Simulation summary

DFT-r2SCAN gives CuZnIn in F-43m a cell volume per atom of 18.0 Å^3/atom.
DFT-r2SCAN gives ScRuGa5 in P4/mmm a cell volume per atom of 16.9 Å^3/atom.
r²SCAN-L predicts that Ag2ZnSiS4 in Pc has a cell volume per atom of 21.0 Å^3/atom.
AM05 gives Sr2Cu2CdO2S2 in I4/mmm a cell volume per atom of 16.8 Å^3/atom.
When unstrained PbSe (Fm-3m) is measured, the volume is 28.71 Å³/atom (diffraction). DFT-HSE06 gives rock salt PbSe (-1.2% biaxial strain in the (110) plane) a cell volume per atom of 29.0 Å^3/atom.
PET-OMat-S (machine-learned potential) predicts that RuB in Immm has a cell volume per atom of 10.3 Å^3/atom.
HISS predicts that ordered LaW2PbSi0.5Ge0.5C in I4mm has a cell volume per atom of 18.2 Å^3/atom.
SevenNet-0 (machine-learned potential) predicts that Hf2TiN in P63/mmc has a cell volume per atom of 16.3 Å^3/atom.